Computed values

1. RhFe2 [Cmcm], (131) facet: r2SCAN E_surf 2.3 J m-2
2. titanium arsenide (TiAs) [P6_3/mmc], (10-12) facet: r2SCAN E_surf 1.4 J m-2
3. Ni4MgO8 [R-3m]: r2SCAN+U V/N 10 Å³ per atom
4. Ga9Rh2Sc3 [Immm], (012) facet: r2SCAN E_surf 1.2 J m-2
5. Cd2AgY [Cmcm]: r2SCAN+rVV10 V/N 22 Å³ per atom
6. Ti8CN7 [Fm-3m], (100) facet: RPBE DFT (RPBE) adsorption energy for N* 0.04 eV
7. URh2O6 [P4_2/mnm]: r2SCAN V/N 12 Å³ per atom
8. Tl2S [R-3m], no spin: r2SCAN+rVV10 V/N 30 Å³ per atom; vs experiment: Tl2S (R3): volume 28.71 Å³/atom (diffraction)
9. Mo2Hf2C3 [C2/m]: r2SCAN K0 223 GPa
10. Rh3Ca2Si5 [Ibam], (121) facet: r2SCAN E_surf 1.4 J m-2
11. InPd3Tm2 [P-3m1], (11-20) facet: r2SCAN r2SCAN-calculated energy of nondissociative adsorption of H2S -0.78 eV
12. PtNb36Si23 [Pmm2]: r2SCAN E_form -0.7 eV atom⁻¹
13. half-Heusler BiCoHf: r2SCAN calculated VBM–CBM gap 1.1 eV
14. SnCuMg [F-43m], (110) facet: r2SCAN r2SCAN-calculated energy of nondissociative adsorption of NH3 -1.02 eV
15. inverse spinel Ga2FeO4 [Imma], (001) facet: r2SCAN E_surf 1.1 J m-2
16. columbite-type cadmium metaniobate: r2SCAN V/N 12 Å³ per atom
17. PdFe15Rb16F48 [Fmmm]: r2SCAN+U total magnetic moment per atom 0.0 Bohr magnetons per atom
18. PtZrSi [Pnma], (210) facet: PBEsol E_surf 2.0 J m-2
19. SrCsAsTe3 [P2_1/c]: r2SCAN+rVV10 V/N 38 Å³ per atom
20. Ti3Co20B6 [Fm-3m]: PBEsol V/N 10 Å³ per atom
21. Hf2ZrSb [Cmcm]: r2SCAN mass per unit volume 10.50 g/cm^3, formation energy ΔEcp relative to the most competing phases 8 meV atom⁻¹, E_coh 5.73 eV atom⁻¹, Fermi-level density of states 0.78 per eV per atom
22. Ga20La12O47Te [P1]: HSE06 calculated VBM–CBM gap 3.2 eV
23. MgB7 [Imma], interstitial Na: r2SCAN (remark: with one Mg atom pushed out of its site) relaxation volume of one Na interstitial 14.0 Å3
24. Cu2AlSe3 [Cc]: r2SCAN V/N 21 Å³ per atom
25. NaHg2In2 [I4/mmm]: r2SCAN+rVV10 (remark: with most of the surface rearranged) elongation of the Wulff shape 1
26. IrMnY [Imma], (110) facet: r2SCAN WF 3.5 eV
27. RuScGe2 [Pbam]: r2SCAN K0 147 GPa
28. Co2LaGe2 [I4/mmm]: r2SCAN E_form -0.5 eV atom⁻¹
29. Cu2CdSiSe4 [Pmn21]: HSE06 E_form -0.5 eV atom⁻¹
30. InBiTeO6 [P-31c]: r2SCAN mass per unit volume 7.32 g/cm^3, formation energy ΔEcp relative to the most competing phases 22 meV atom⁻¹, E_coh 4.07 eV atom⁻¹
31. Hg3Zr [Pm-3m], (100) facet: r2SCAN (remark: on (100), O next to Zr, H to Hg and Zr) r2SCAN E_act for surface dissociation of H2O (gas-phase initial state) 0.11 eV, ETS for H2O dissociation in r2SCAN 0.109 eV
32. ZnCd2O3 [Imm2], (100) facet: r2SCAN+rVV10 EA (semi-local DFT) 5.63 eV, ionisation energy I at the semilocal level 5.82 eV